Computed values

1. Lu2SeS2 in Fddd: r2SCAN+rVV10 bulk modulus 57 GPa
2. ilmenite-type ZnTiO3 in R-3: a hybrid's calculation of manganese's light (HSE06 ΔSCF on r2SCAN+U's structure, scaled to measurement) energy of Mn²⁺'s emission 1.78 eV
3. YCuAs2 in P4/nmm, (112) surface plane: r2SCAN+rVV10 surface energy 1.19 J/m²
4. TaMo2Ga2B4 in P4_2/mmc, (001) surface plane: r²SCAN work function 3.97 eV